First-principles data

We ran DFT (PBEsol) on InGa6As5Sb2 (space group No. 44) and found that its E_f is -0.21 eV/atom.
When MnInAsSe (space group R3m) is calculated with DFT (LDA) (remark: not the ground state; doubtful: it includes the strain energy of another functional's geometry), the E_f is 0.01 eV/atom.
We ran HSEsol on FeAgCu2 (space group No. 119) and found that its D(E) averaged from about 0.2 eV below to about 0.2 eV above EF is 0.203 states/eV per atom, its spin polarization ratio near the Fermi energy is 11.70 % and its largest local magnetic moment (spin contribution) is 3.458 Bohr magnetons.
When Ni5S (space group No. 12) is calculated with DFT (PBEsol), the frequency of the lowest Γ-point optical mode (negative values denote imaginary frequencies) is -92.77 1/cm.
When V4Pt (space group No. 69) (at 12 GPa) is calculated with HISS, the D(E) averaged from about 0.2 eV below to about 0.2 eV above EF is 0.653 states/eV per atom.
We ran DFT (r2SCAN) on Nb2CoIr (space group Pmn21) (-1.5% biaxial strain in the (010) plane) and found that its lattice parameter a is 4.254 angstrom, its cell length b is 5.537 angstrom, its c-axis lattice parameter is 5.240 angstrom, its density is 11.76 g/cm3, its nearest-neighbor distance averaged over all atoms is 2.553 angstrom and its minimum distance from Ir to its nearest neighbors is 2.594 angstrom.
We ran hybrid DFT (HSE06) on CsPdO6Cl (space group No. 149) and found that its calculated energy gap is 3.09 eV.
When KNaZnCdBiSb (space group No. 156) is calculated with DFT (LDA), the E_f is -0.28 eV/atom.
When CS2 (space group No. 136) (at 3 GPa) is calculated with HSE06+D3, the average volume per atom is 21.9 Å3/atom.
We ran hybrid DFT (HSE06) on Al4CO4 (space group No. 36) and found that its average volume per atom is 12.4 Å3/atom. Experiment gives it a volume of 12.46 Å³/atom (diffraction).
We ran DFT (PBEsol) on Ca3Ga (space group No. 123) and found that its density is 2.486 g/cm3, its nearest-neighbor distance averaged over all atoms is 3.272 angstrom, its lattice parameter a is 3.682 angstrom, its c-axis lattice parameter is 9.359 angstrom and its average distance from the Ca site to the atoms in its nearest-neighbour shell is 3.658 angstrom.
We ran hybrid DFT (HSE06) on Mn2Au4Cu3 (space group C2/m) and found that its D(E) averaged from about 0.2 eV below to about 0.2 eV above EF is 0.237 states/eV per atom, its spin polarization ratio near the Fermi energy is -5.91 % and its largest local magnetic moment (spin contribution) is 4.493 Bohr magnetons.